First-principles data

When Ni₃S₈ [R-3] is calculated with r2SCAN, the mean atomic volume is 16.2 Å^3/atom.
When NbLi₃S₄ [I-42m] is calculated with r2SCAN+rVV10, the mean atomic volume is 21.4 Å^3/atom.
When Hf3ReOs2N [Fd-3m] is calculated with r2SCAN, the mean atomic volume is 15.7 Å^3/atom.
When KSn2I4Br [Cmcm] is calculated with r2SCANh, the mean atomic volume is 46.3 Å^3/atom.
We ran r2SCANh on WSb₂O₆ [P1] and found that its mean atomic volume is 14.2 Å^3/atom. In the lab, WSb2O6 (P-1) shows a volume of 14.04 Å³/atom (295 K, diffraction).
When CrWTa₅C₅ [Cm] is calculated with r2SCAN, the mean atomic volume is 12.2 Å^3/atom.
We ran r2SCAN on ReNaN₂ [R3m] and found that its mean atomic volume is 10.5 Å^3/atom.
We ran r2SCAN on La47HfAl16 [I4/mmm] and found that its mean atomic volume is 30.7 Å^3/atom.
We ran r2SCAN+rVV10 on α-Y₂Si₂O₇ [P-1] and found that its mean atomic volume is 11.8 Å^3/atom. Measurements on Y2Si2O7 (P-1) find a volume of 11.89 Å³/atom (diffraction).
When CuCa₄B₃N₆ [Im-3m] is calculated with r2SCAN+rVV10, the mean atomic volume is 12.8 Å^3/atom.
We ran r2SCAN+rVV10 on CsPt2Al2 [R-3m] and found that its mean atomic volume is 25.5 Å^3/atom.
When Ni₃Si₅P [Imm2] is calculated with r2SCAN, the mean atomic volume is 13.2 Å^3/atom.
When CsCo20As6 [P-3m1] is calculated with r2SCAN, the mean atomic volume is 13.7 Å^3/atom.
When wurtzite ZnS is calculated with r2SCANh, the mean atomic volume is 19.6 Å^3/atom. Measurements on ZnS (P63mc) find a volume of 19.81 Å³/atom (diffraction).
We ran r2SCAN+D4 on Te6S3O20 [Pmn21] and found that its mean atomic volume is 14.7 Å^3/atom.
We ran r2SCAN+rVV10 on Ac₂BaGeSe₂ [P-3m1] and found that its mean atomic volume is 34.3 Å^3/atom.
When CaV3O6 [C2/m] is calculated with r2SCAN, the mean atomic volume is 12.0 Å^3/atom.
We ran r2SCAN+rVV10 on YCu2As2 [P-3m1] (no spin) and found that its mean atomic volume is 18.3 Å^3/atom.
When Ga₂Ir₂Ge [P-4c2] is calculated with r2SCAN, the mean atomic volume is 15.6 Å^3/atom.
We ran r2SCAN+rVV10 on Pd₉As₈ [Fm-3m] and found that its mean atomic volume is 19.3 Å^3/atom.
When Bi₂O₃ [P-42₁c] is calculated with r2SCAN, the mean atomic volume is 17.4 Å^3/atom. Experiment gives Bi2O3 (P-421c) a volume of 16.91 Å³/atom (diffraction).
We ran r2SCAN+rVV10 on In2CrTe4 [P-3m1] and found that its mean atomic volume is 32.9 Å^3/atom.
We ran r2SCAN on PdNiO₃ [P2₁/c] and found that its mean atomic volume is 9.8 Å^3/atom.
We ran r2SCAN+rVV10 on 6H-BN and found that its mean atomic volume is 5.9 Å^3/atom. As measured, BN (F-43m) has a volume of 5.91 Å³/atom (diffraction).